Computed values

crystal  symmetry  system  functional  mean atomic volume [Å³/atom]  expt.
CsCl-type ScMg  -  -  PBEsol  22.6  -
RuAgCu2  P3m1  -  r2SCAN  13.6  -
B1 TiC  -  -  rev-vdW-DF2  10.1  volume 10.13 Å³/atom (diffraction)
CuAu-ordered Ga2AsP  P-4m2  -  PBE  22.6  -
α-alane (AlH₃)  -  -  PET-OMAD-S (machine-learned potential)  8.0  AlH3 (Pnnm): volume 9.52 Å³/atom (293 K, diffraction)
YCd intermetallic  Pm3̄m, #221  -  PBEsol  25.1  volume 25.72 Å³/atom (diffraction)
antifluorite Li₂Se  Fm3̄m, #225  ε_biax = +2% in the (111) plane  PBEsol  18.1  unstrained Li2Se (Fm-3m): volume 18.05 Å³/atom (diffraction)
zirconium vanadium boride (Zr₂VB₆)  R3̄m, #166  -  PBE  9.6  -
HfMo₂ intermetallic  Fd3̄m, #227  -  PW91  18.1  volume 17.90 Å³/atom (diffraction)
TiSiO4  Cmmm  -  r2SCAN  9.1  -
diamond cubic Si  Fd3̄m, #227  at a pressure of 6 GPa  PBE  19.3  Si (Fd-3m) at ambient pressure: volume 20.02 Å³/atom (298 K, diffraction)
B₄AsN₃  P4̄3m, #215  -  PET-OMAD-S (machine-learned potential)  7.7  -
B2 ScRu  Pm-3m  -  PBE  16.5  volume 16.43 Å³/atom (diffraction)
lead sulfide (PbS)  F4̄3m, #216  -  LDA  34.2  PbS (Fm-3m): volume 26.06 Å³/atom (250 K, diffraction)
BN  P6̄m2, #187  ε_biax = -3% in the (0001) plane  optB88-vdW  8.4  unstrained BN (F-43m): volume 5.91 Å³/atom (diffraction)
CsCl-type TaW  -  superlattice with 1/1 periodicity  EAM (force field)  16.8  -